DFT results

We ran r2SCAN+D3(BJ) on InGa3Te2S2 (P3m1) (at 6 gigapascals) and found that its computed minimum direct band gap is 0.356 eV. When K3In2I5 (C2/m) (keeping the Tl3In2I5 lattice) is calculated with HSEsol, the computed minimum direct band gap is 3.057 eV. When Ti3WCu2 (P4/mmm) is calculated with PET-MAD-S 1.6 (machine-learned potential), the compression modulus is 135 GPa. We ran SevenNet-l3i5 (machine-learned potential) on Au2CdSnSe4 (I-42m) (remark: without LO-TO splitting) and found that its ω_max(Γ) is 171 cm^-1. When MgZnCdSSe2 (Cc) is calculated with PET-OMat-S+D3(BJ) (machine-learned potential), the volume is 24 Å³ per atom. When BCl (P42/nmc) (at 0.5 gigapascals) is calculated with HSE06+BSE, the E_b (lowest direct exciton) is 2.335 eV and the lowest optically allowed excitonic transition energy is 3.207 eV. When ZnPt5 (C2/m) is calculated with LDA, the ΔH_f is -0.2 eV atom⁻¹. When YScAl2N4 (P2/m) is calculated with PET-MAD-S 1.6 (machine-learned potential), the G_H is 136.6 GPa, the VRH-averaged elastic modulus E is 334.7 GPa, the Poisson's ratio (Voigt–Reuss–Hill average) is 0.225, the speed of sound (longitudinal, polycrystalline) is 8.973 km s⁻¹, the polycrystalline transverse sound velocity is 5.347 km s⁻¹ and the θ_D from the mean sound velocity is 802.4 K. When EuLaZn3In (P3m1) is calculated with HSE06, the single-crystal elastic constant C13 is 24.64 GPa, the single-crystal elastic constant C33 is 50.22 GPa, the single-crystal elastic constant C44 is 17.15 GPa, the max. atomic spin moment m_s is 7.044 μB, the Poisson's ratio (Voigt–Reuss–Hill average) is 0.261 and the speed of sound (longitudinal, polycrystalline) is 3.342 km s⁻¹. When ZnHg3Se4 (I-42m) is calculated with r2SCANh+SOC (remark: doubtful: the k-mesh, or the interpolation on it, may be too coarse), the computed minimum direct band gap is 0.253 eV. We ran GGA-PBEsol on BeZnTe2 (Pmn21) (+2.4% uniaxial strain along [001]) and found that its frequency of the lowest Γ-point optical mode (negative values denote imaginary frequencies) is 51.34 cm^-1, its orientationally averaged electronic relative permittivity ε_r,∞ is 8.283 and its mean long-wavelength refractive index is 2.878. When TlCdRhI6 (P312) is calculated with r²SCAN, the directional harmonic mean hole mass ⟨1/m_h*⟩⁻¹ is 0.951 m_0. We ran r²SCAN on Na2LiTlI4 (Cmmm) (+0.5% biaxial strain in the (010) plane) and found that its frequency of the lowest Γ-point optical mode (negative values denote imaginary frequencies) is 33.49 cm^-1, its orientationally averaged electronic relative permittivity ε_r,∞ is 3.870 and its mean long-wavelength refractive index is 1.967. We ran r²SCAN on B2NP (Pmc21) (biaxially strained by +1.2% in the (001) plane) and found that its frequency of the lowest Γ-point optical mode (negative values denote imaginary frequencies) is 259.9 cm^-1, its directionally averaged lattice thermal conductivity κ_L at 300 K is 80.91 W/mK and its average κ_L at 300 K (isotopically pure) is 86.44 W/mK. When Hf5Hg (P4/mmm) is calculated with r²SCAN, the calculated density is 13.79 g/cc, the mean NN distance is 3.113 Å, the a-axis lattice constant is 3.170 Å, the lattice constant c is 13.10 Å and the average distance from the Hf site to its 12 nearest neighbors is 3.148 Å. We ran SevenNet-l3i5 (machine-learned potential) on TiNbN (P4/nmm) and found that its highest Γ-point phonon frequency of the simulation cell is 663.0 cm^-1. When VMo7 (P4/mmm) is calculated with GGA-PBEsol (remark: without LO-TO splitting), the ω_max(Γ) is 282 cm^-1. When CaZnMo2O8 (I-4) is calculated with r²SCAN, the orientationally averaged electronic relative permittivity ε_r,∞ is 4.387, the mean long-wavelength refractive index is 2.095 and the linear birefringence (e-ray index minus o-ray index) is -0.023. When CaZrO3 (Pm-3m) is measured, the volume is 12.99 Å³/atom (diffraction). We ran optB88-vdW on cubic CaZrO3 and found that its volume is 14 Å³ per atom. When Mn3Pb (Fm-3m) is calculated with MACE-MPA-0 (machine-learned potential) (remark: not the ground state), the G_H is 27.67 GPa, the VRH-averaged elastic modulus E is 74.31 GPa, the single-crystal elastic constant C11 is 85.42 GPa, the single-crystal elastic constant C12 is 75.43 GPa, the single-crystal elastic constant C44 is 70.10 GPa and the Poisson's ratio (Voigt–Reuss–Hill average) is 0.343. We ran HSE06 on Ga2AlNP2 (I-4m2) (under uniaxial strain of +3% in the [001] direction, other dimensions fixed) and found that its computed band gap E_g is 1.3 eV. We ran r²SCAN on RhAl3S6 (R-3) (+1.6% uniaxial strain parallel to [0001]) and found that its ε_s is 16. We ran PBEsol+DMFT on Ti2GaN (R-3m) (+2.25% shear strain between [1-100] and [0001]) and found that its max. long-lived d moment (PM state) is 0.102 μB, its largest instantaneous d-shell moment m_inst is 1.548 μB and its QP mass enhancement is 1.193. When Ba4SiP (P4/mmm) is calculated with r²SCAN, the volume is 40 Å³ per atom.